First-principles data

A two-dimensional crystal of PdPtAsI (R3m) (1L) was studied in PBE+D3(BJ), where its cleavage energy Ecl equals 0.78 J m⁻².
intermetallic FeNi2 (Pmmm) was studied in EAM (force field), where its min. optical phonon freq. at Γ (imag. as negative) equals 128.1 1/cm.
Within PBE, Mg2ZnO3 (Cmc21) is found to have an excess enthalpy over a mechanical mixture of P63mc ZnO and P63mc MgO of -6.856 meV per atom.
Within PBE, PtNiSi2 (platinum nickel silicide) (Pmn2_1) is found to have a formation energy from the elements of -0.58 eV/atom.
Within PET-OMat-S (machine-learned potential), the CoNiGeSi(100) surface (P2_1) (slab thickness = 13.5 Å) is found to have a surface energy of 1.09 J m⁻².
the PbSnSSe(11-20) surface (R3m) (slab thickness = 8.4 Å) was studied in TPSS, where its electron affinity equals 3.42 eV.
As measured, BN (hexagonal (h-BN), P63/mmc) has a smallest direct gap of 6.4 eV (film, 300 K, photocurrent spectroscopy). Within HSE06, a two-dimensional crystal of BN (P-6m2) (1L) is found to have a calculated direct gap Eg,dir of 6.102 eV.
Experimentally, undoped BeO (adamantine) has a band gap of 10.5 eV (300 K). O-site N (NO) in BeO (beryllium oxide) (P4_2/mnm) (6.25% N doping) was studied in HSE06@PBE, where its calculated largest eigenvalue gap in the neighborhood of the Fermi level equals 5.570 eV, its calculated E_gap (HOMO-LUMO) equals 2.677 eV, its total magnetic moment per cell equals 1 μ_B and its maximum spin magnetic moment on a single atom equals 0.255 μ_B.
the intermetallic CrSn2(0001) surface (P6_222) (slab thickness = 9.9 Å) was studied in PET-OMat-S (machine-learned potential), where its surface energy equals 0.35 J m⁻².
A (11-20) thin film of ZnSiCS (≈8-Å-thick layer, indices in the ordered crystal's lattice basis) was studied in PBEsol, where its electron affinity equals 4.09 eV.
Within HSE06@PBE, WMo2S6 (tungsten molybdenum sulfide) (Cm) is found to have a calculated largest eigenvalue gap in the neighborhood of the Fermi level of 1.292 eV and a calculated E_gap (HOMO-LUMO) of 1.292 eV.
Within PBEsol, Si-site Ga (GaSi) (site 2 of 5) in GeSi5N8 (Pm) (substitution level 1/10) (remark: doubtful: the moment doesn't fit the electron count, so bands are partly filled on this k-mesh) is found to have a total magnetic moment per cell of 0.684 μ_B and a maximum spin magnetic moment on a single atom of 0.125 μ_B.